At the HSE06 with spin-orbit coupling, on the junction's k-mesh level, Ca4SiN4 in No. 14 shows a calculated band gap of the junction's crystal, with spin-orbit coupling of 2.46 eV. At the r²SCAN+rVV10 level, the (101) surface plane of Be5Te3Se2 in No. 119 shows a surface energy of 0.7 J/m2. According to DFT-r2SCAN, Y4BS3 in No. 65 has a net moment of 0.0 μB/atom. According to DFT-r2SCAN, PrY3Zn2 in P4/mmm (remark: 4f moments left out) has a net moment of 0.0 μB/atom. According to DFT-r2SCAN, TiZr5N6 in No. 12 has a volume of 12 Å³/atom. In the lab, Er2Si2O7 (C2/m) shows a thermal conductivity of 4.6 W/(m K) (polycrystal, 295 K, steady-state thermoreflectance). According to Boltzmann equation in the hybrid HSE06, beta-erbium disilicate (temperature: 300) has a mean lattice thermal conductivity at 300 K by the Boltzmann equation in HSE06 of 9.39 W/(m K), a lattice thermal conductivity in its worst direction at 300 K by the Boltzmann equation in HSE06 of 7.28 W/(m K), a ratio of the best direction's lattice thermal conductivity to the worst's at 300 K by the Boltzmann equation in HSE06 of 1.59, a mean width of the phonons, as a share of their frequency, at 300 K by the Boltzmann equation in HSE06 of 1.60 % and a share of the lattice thermal conductivity that is tunnelling between modes at 300 K by the Boltzmann equation in HSE06 of 2.40 %. According to DFT-r2SCAN, Cu4ZrSi3 in No. 123 has a spin polarisation of the current, negative for the minority spin of 0.00 %, a lowest plasma frequency of any direction of 3.59 eV, a highest plasma frequency of any direction of 5.79 eV, a resistivity times mean free path of 16.2 10⁻¹⁶ Ω m², a resistivity times mean free path, along the best axis of 13.1 10⁻¹⁶ Ω m² and a resistivity times mean free path, along the worst axis of 31.3 10⁻¹⁶ Ω m². According to DFT-r2SCAN, ZrSmF7 in No. 4 has a shear modulus of 30 GPa and a Young's modulus of 74 GPa. According to DFT-r2SCAN, CoNbTa in No. 69 has a bulk modulus of 223 GPa. According to DFT-r2SCAN, samarium disilicate in No. 14 has an energy of formation of -3.5 eV/atom. At the DFT-HSE06 level, CuYOSe in No. 129 shows an energy of formation of -2.2 eV/atom. At the DFT-r2SCAN level, cobalt diarsenide in No. 14 shows a lattice thermal conductivity in its best direction at 300 K by the Boltzmann equation in r2SCAN of 31.00 W/(m K). According to r²SCAN+rVV10, the (001) surface plane of ZrAg2F7 in No. 15 has an ionization energy of 8.3 eV. According to the Bethe-Salpeter equation (on r²SCAN's bands), WSm3O6Cl3 in No. 176 has a binding energy of the lowest singlet exciton by the Bethe-Salpeter equation of 0.863 eV, a height of the lowest singlet exciton above the lowest triplet of 294.0 meV, a best-polarised oscillator strength of the first bright exciton of 1.4 per nm³, a total oscillator strength of the first bright exciton of 0.47 per nm³, a separation of the lowest singlet from the first that isn't dark of 11 meV and a height of the first bright exciton above the lowest singlet of 11 meV. At the DFT-r2SCAN level, Cu4Nb5Si4 in No. 87 shows an energy of formation of -0.5 eV/atom. According to DFT-r2SCAN, Sn3Pd4Sr2 in No. 64 has an energy of formation of -0.7 eV/atom. At the DFT-r2SCAN level, FeMn4Ge in No. 65 shows a largest atomic moment of 3.42 μB, a magnetisation of 0.00 T, a size of the spin polarisation at Fermi level of 0.00 % and a lead of parallel spins over the best other order of -164 meV per magnetic atom. According to DFT-r2SCAN, CdTi2C MAX phase has a net moment of 0.0 μB/atom. According to r²SCAN+D4, Bi4Se2S in No. 166 has a shear modulus of 18 GPa and a Young's modulus of 45 GPa. At the r²SCAN+rVV10 level, the (101) surface plane of Zn2SiTe4 in No. 121 shows a surface energy of 0.4 J/m2. According to MPB, on r²SCAN with the gap of HSE06, PZT 20/80 in No. 35 has a shortest wavelength at which a waveguide's dispersion is anomalous of 590 nm. At the r²SCAN+rVV10 level, Ca4MnS5 in I-4 shows a bulk modulus of 46 GPa. According to DFT-r2SCAN, the (100) surface plane of PdZnLa2O6 in No. 14 has a surface energy of 1.4 J/m2. At the DFT-r2SCAN level, zinc-blende boron phosphide in No. 216 shows a lattice thermal conductivity in its best direction at 300 K by the Boltzmann equation in r2SCAN of 470.26 W/(m K). At the Boltzmann equation in r²SCAN, with Na's mass set to 137.3 level, Na3Si3N5 in No. 2 (temperature: 300, mass of: Na, mass: 137.3) shows a mean lattice thermal conductivity at 300 K by the Boltzmann equation in r2SCAN, with one element's mass changed of 3.83 W/(m K), a lattice thermal conductivity in its best direction at 300 K by the Boltzmann equation in r2SCAN, with one element's mass changed of 4.48 W/(m K), a lattice thermal conductivity in its worst direction at 300 K by the Boltzmann equation in r2SCAN, with one element's mass changed of 2.83 W/(m K), a ratio of the best direction's lattice thermal conductivity to the worst's at 300 K by the Boltzmann equation in r2SCAN, with one element's mass changed of 1.58, a mean lattice thermal conductivity with one isotope of each element at 300 K by the Boltzmann equation in r2SCAN, with one element's mass changed of 3.86 W/(m K) and a mean width of the phonons, as a share of their frequency, at 300 K by the Boltzmann equation in r2SCAN, with one element's mass changed of 1.35 %. According to DFT-HSE06, CuSi2P3 in No. 9 has a calculated band gap of 1.0 eV. At the DFT-r2SCAN level, Al2Re in No. 70 (remark: the magnetic order is undecided) shows a net moment of 0.2 μB/atom. According to DFT-r2SCAN, the (101) surface plane of Ta2Ba3O8 in No. 88 has a surface energy of 0.5 J/m2. According to Boltzmann equation in r²SCAN, ZnAlSbTe in R3m has a share of the lattice thermal conductivity that is tunnelling between modes at 300 K by the Boltzmann equation in r2SCAN of 0.26 %, a ratio of the best direction's lattice thermal conductivity to the worst's at 300 K by the Boltzmann equation in r2SCAN of 1.11, a lattice thermal conductivity in its worst direction at 300 K by the Boltzmann equation in r2SCAN of 14.41 W/(m K), a mean width of the phonons, as a share of their frequency, at 300 K by the Boltzmann equation in r2SCAN of 0.66 %, a mean lattice thermal conductivity at 300 K by the Boltzmann equation in r2SCAN of 15.49 W/(m K) and a mean lattice thermal conductivity in r2SCAN at 300 K in grains of 20 nm of 3.31 W/(m K). According to r²SCAN+rVV10, Bi2In2Sc5 in No. 64 has a bulk modulus of 70 GPa. At the HSE06 with spin-orbit coupling level, zinc azide in No. 5 shows a calculated band gap of 4.9 eV. At the DFT-r2SCAN level, CaPbZr2O6 in P1 shows a calculated band gap of 3.8 eV.